DFT results

tetragonal BaCuFS (space group #129) was studied in vdW-DF2, where its lattice constant a equals 4.255 Å and its lattice constant c equals 9.257 Å. When it is measured, a = 4.123, c = 9.033 Å.
Within revPBE, FeB-type MnB (space group Pnma) is found to have a volume of 8.5 Å³/atom. In experiments on MnB (Pnma), the volume is 8.59 Å³/atom (300 K, diffraction).
Within PBE+D3, blythite (Mn5O12Si3) (remark: D3 may have made this false) is found to have a spin moment of Mn of 4.27 μB.
tetragonal BaMn2P2 (space group #139) was studied in rev-vdW-DF2, where its lattice constant a equals 3.776 Å and its lattice constant c equals 12.746 Å. In experiments on it, a = 4.037, c = 13.061 Å.
orthorhombic Ba2BiFeS5 (space group #62) was studied in DFT-LDA, where its volume equals 24.0 Å³/atom. Measurements on it find a volume of 26.52 Å³/atom (293 K, diffraction).
Within DFT-LDA, MgO (space group Fm-3m) (remark: of the electrons alone, at long wavelengths) is found to have a refractive index of 1.78 and a birefringence of 0.000. Experiment gives MgO (Fm-3m) a refractive index of 1.736 (fcc, at 589 nm).
Within BEEF-vdW, GdFeO3-type O3TiY (remark: the same as without the splitting, since it is a metal in BEEF-vdW) is found to have a highest phonon at Γ with LO-TO splitting of 503 cm⁻¹.
orthorhombic C2LuNi (space group #38) was studied in B3LYP, where its Debye temperature equals 480 K. In experiments on C2LuNi (monoclinic CDW superstructure, Cm), the Debye temperature is 500 K (single crystal, calorimetric, low temperature specific heat).
B11 ZrAg (space group P4/nmm) was studied in r²SCAN+rVV10, where its cohesive energy equals 4.70 eV per atom.
cubic AlNi2Zr (space group #225) was studied in DFT (PBE), where its formation energy equals -0.61 eV/atom.
Cs2AgSbCl6 double perovskite (space group Fm-3m) was studied in SCAN, where its computed band gap equals 1.54 eV.
Within B3LYP, cubic EuF2 (space group #225) is found to have a computed least direct gap of 2.61 eV.
B1 OSr was studied in revTPSS, where its isotropic shear modulus equals 57.2 GPa, its isotropic Young's modulus equals 141 GPa, its isotropic Poisson's ratio equals 0.236, its elastic constant C11 equals 175 GPa, its elastic constant C12 equals 45.9 GPa and its elastic constant C13 equals 45.9 GPa. Measurements on it find a shear modulus of 58.7 GPa, a Young's modulus of 143 GPa (cubic, polycrystal, 293 K, isotropic average from single-crystal data), a Poisson's ratio of 0.21 (cubic, 293 K, polycrystal average from single-crystal data), a C11 of 173 GPa (NaCl type, single crystal, 298 K) and a C12 of 42 GPa (single crystal, 200 K).
Within DFT-LDA, tiemannite (HgSe) is found to have a bulk modulus of 58 GPa. When it is measured, the bulk modulus is 53.8 GPa.
monoclinic F5Nb (space group #12) was studied in revPBE (remark: it relaxed far from the starting structure), where its lattice constant a equals 11.978 Å, its lattice constant b equals 16.760 Å, its lattice constant c equals 6.901 Å and its cell angle β equals 91.02 degrees. When it is measured, a = 9.486, b = 14.297, c = 4.989 Å (single crystal, 100 K, single-crystal XRD, on the paper's own axes).
Within CAM-B3LYP, ZnCr2O4 (space group Fd-3m) (on the r2SCAN+U structure) is found to have a computed band gap of 8.05 eV.
Within r2SCAN meta-GGA, zinc-blende InP is found to have a computed least direct gap of 1.00 eV. In experiments on it, the band gap is 1.3 eV (p-type).
orthorhombic NNaO2 (space group #44) was studied in HSEsol (remark: the highest polar mode's), where its TO phonon at Γ equals 1445 cm⁻¹.
Within HSE06+D3, orthorhombic In4Te3 (space group #58) is found to have a lattice constant a of 12.586 Å, a lattice constant b of 15.238 Å and a lattice constant c of 4.424 Å. In experiments on In4Te3 (Pnnm), a = 12.749 Å (single crystal, single-crystal X-ray diffraction, on the paper's own axes).
hexagonal Ge3Sc5 (space group #193) was studied in AM05, where its formation energy equals -0.89 eV/atom.
CdS4Tm2 thiospinel was studied in vdW-DF-cx, where its lattice constant a equals 11.050 Å. Measurements on it find a = 11.085 Å (experimental value from ICSD).
Within B3LYP, scheelite F4LiY (geometry optimized with r2SCAN) is found to have a computed band gap of 10.58 eV. Measurements on it find a band gap of 10.3 eV (scheelite, single crystal).
Within optB86b-vdW, antifluorite Rb2O (space group Fm-3m) is found to have a formation energy of -1.10 eV/atom. When it is measured, the formation enthalpy is -330 kJ/mol (antifluorite, 298 K).
cubic AgO3Sb (space group #227) was studied in DFT (PBEsol), where its formation energy equals -0.99 eV/atom.
spinel-type C4HgK2N4 was studied in vdW-DF3-opt2, where its isotropic shear modulus equals 2.11 GPa, its isotropic Young's modulus equals 6.09 GPa, its isotropic Poisson's ratio equals 0.444, its elastic constant C11 equals 22.5 GPa, its elastic constant C12 equals 15.9 GPa and its elastic constant C13 equals 15.9 GPa.
Within DFT (PBE), triclinic F4OW (space group #2) (remark: it relaxed far from the starting structure) is found to have a lattice constant a of 5.890 Å, a lattice constant b of 9.282 Å, a lattice constant c of 9.355 Å, a cell angle α of 110.36 degrees, a cell angle β of 90.54 degrees and a cell angle γ of 90.45 degrees.
Within vdW-DF3-opt2, smithsonite (CO3Zn) (space group #167) is found to have a volume of 9.4 Å³/atom. When it is measured, the volume is 9.39 Å³/atom (diffraction).
zinc-blende CdTe (space group #216) was studied in r²SCAN+D3, where its electronic permittivity equals 7.49. In the lab, it shows an electronic permittivity of 7.18 (zincblende).
Within QSGW, cubic BaO3Zr (space group #221) (geometry optimized with r2SCAN) is found to have a computed least direct gap of 6.77 eV. As measured, BaO3Zr (Pm-3m) has a smallest direct gap of 4.86 eV (cubic perovskite, UV-visible transmittance).
CsAg5Te3 (space group P42/mnm) was studied in LAK, where its volume equals 30.5 Å³/atom. In experiments on it, the volume is 27.51 Å³/atom (diffraction).
vysotskite (PdS) was studied in r²SCANh, where its volume equals 17.3 Å³/atom. As measured, PdS (P42/m) has a volume of 17.07 Å³/atom (diffraction).
Within DFT (PBE), tetradymite-type Sb2SeTe2 is found to have a longitudinal speed of sound of 2.18 km/s, a transverse speed of sound of 1.33 km/s and a Debye temperature of 111 K.